Calculated properties

When a two-dimensional crystal of STeTi (under an in-plane biaxial strain of +2%) is calculated with PBE, the theoretical band gap Eg is 0.0 eV.
When SrNiSnH [P4/nmm] (+2.4% biaxial strain in the (100) plane, other dimensions held) is calculated with vdW-DF2, the DOS near EF (about ±0.2 eV) is 0.343 states/eV per atom.
When orthorhombic AlIn₂N₃ [Cmc2₁, #36] (+2.25% (100) biaxial strain) is calculated with PBE+D4, the CBM effective mass is 0.09 m_e.
When trigonal Cd₄HgTe₅ [P3m1, #156] is calculated with PET-MAD-S 1.6 (machine-learned potential), the heat of formation is -0.5 eV atom⁻¹.
When hexagonal CrNb₃S₆ [P6₃22, #182] (FM state) is calculated with SCAN, the DOS near EF (about ±0.4 eV) is 0.125 states/eV per atom, the spin polarisation in the vicinity of the Fermi level is 68.72 % and the largest single-site spin moment (m_max) is 2.840 Bohr magnetons.
We ran SCAN on CoNiSi4 [R-3m] and found that its DOS near EF (about ±0.4 eV) is 0.183 states/eV per atom.
We ran PBE on B2 AlRu (+2% axial strain along [111] at fixed cross-section) and found that its DOS near EF (about ±0.2 eV) is 0.836 states/eV per atom, its mean carrier speed at the Fermi energy is 5.311 10⁵ m/s, its strain energy is 5.735 meV per atom and its uniaxial stress σ (positive in tension) is 6.771 GPa.
When Mg2ZnO3 [Pmmm] (at 1.5 GPa) is calculated with PBEsol (remark: without LO-TO splitting), the highest Γ-point phonon frequency is 611 cm⁻¹.
We ran PW91 on cubic Cs₂CuF₆ [Fm3̄m, #225] (-4.5% (001) biaxial strain) and found that its largest single-site spin moment (m_max) is 0.455 Bohr magnetons, its strain energy is 2.982 meV per atom and its mean in-plane stress (negative in compression) is -0.985 GPa.
We ran HSE06 on trigonal GeS₃SeSn [P3m1, #156] and found that its theoretical lowest direct band-gap energy E_dir is 1.169 eV.
When triclinic Mo₃Nb [P1̄, #2] is calculated with r2SCAN, the DOS near EF (about ±0.4 eV) is 0.474 states/eV per atom.
When hexagonal N₂NbTa [P6̄m2, #187] is calculated with PBE, the cell volume per atom is 11 Å^3/atom.
When cubic CdHgMn₂ [Fm3̄m, #225] (ε_[111] = +1.2%, uniaxial) is calculated with PET-OMat-S (machine-learned potential), the cell volume per atom is 18 Å^3/atom.
We ran PBE on SnGe [F-43m] and found that its total energy with respect to the P2/c structure is -132.2 meV per atom.
We ran LDA on rhombohedral CsGeBr3 [R3m] (+0.75% shear strain between [0001] and [11-20]) and found that its theoretical band gap Eg is 0.6 eV.
When rhombohedral Ge₄Se₅Sn [R3̄m, #166] is calculated with PBEsol, the cell volume per atom is 23 Å^3/atom.
We ran PBEsol on monoclinic AlInO₃ [Cm, #8] and found that its density ρ is 5.675 g/cm^3, its average distance from each atom to its closest neighbor is 1.898 Å, its lattice parameter a is 12.04 Å, its cell length b is 3.137 Å, its unit-cell edge length c is 5.915 Å and its angle β between the conventional lattice vectors a and c is 96.01 degrees.
We ran PBE on hexagonal HfN [P6₃/mmc, #194] (ε_[0001] = -1.2%, uniaxial) and found that its theoretical band gap Eg is 0.0 eV. In experiments on unstrained HfN (Fm-3m), the band gap is 0 eV (a metal, no gap).
When monoclinic Fe₂OTi₄ [C2/m, #12] (+0.5% (001) biaxial strain) is calculated with PET-OMAD-S (machine-learned potential), the strain energy is 0.457 meV per atom and the mean in-plane stress (negative in compression) is 1.289 GPa.
We ran HSE06@PBE on monoclinic MgPb₄Se₃Te₂ [Cm, #8] (+2.25% shear, axes [100] and [010]) and found that its theoretical band gap Eg is 1.1 eV.
When FeCoNi2 [Pmm2] is calculated with MEAM (force field) (remark: without LO-TO splitting), the highest Γ-point phonon frequency is 305 cm⁻¹.
When tetragonal CuMo [P4/mmm, #123] is calculated with PBE, the cell volume per atom is 14 Å^3/atom.
When CaHg3 [Pm-3m] is calculated with r2SCAN, the cell volume per atom is 25 Å^3/atom.
We ran MACE-MPA-0 (machine-learned potential) on tetragonal Co₂Fe₂Ni₇Ti [P4̄m2, #115] and found that its wavenumber of the lowest-lying optical phonon at the Brillouin zone centre (negative if imaginary) is 112.1 cm⁻¹.